DFT results

At the DFT-r2SCAN level, orthorhombic ThNiGe2 [No. 63] shows a volume of 18.6 Å³ per atom.

At the r2SCAN+U level, monoclinic Fe3CrV4O16 [No. 10] shows a volume of 11.8 Å³ per atom.

According to DFT-PBEsol, Zr4AlC3 [P63/mmc] has a volume of 14.9 Å³ per atom.

According to DFT-PBEsol, tetragonal UOs2Si2 [No. 139] has a volume of 16.1 Å³ per atom.

According to DFT-r2SCAN, cubic Ta7Mo [No. 229] has a volume of 17.7 Å³ per atom.

According to DFT-r2SCAN, monoclinic Zr48Ge16C [No. 3] (nonmagnetic calculation) has a volume of 20.9 Å³ per atom.

At the HSE06+D3 level, ottemannite tin sesquisulfide [No. 62] shows a volume of 22.3 Å³ per atom. Experiment gives it a volume of 23.28 Å³/atom (diffraction).

At the revTPSS level, tetragonal RbFe2P2 [No. 139] shows a volume of 18.4 Å³ per atom.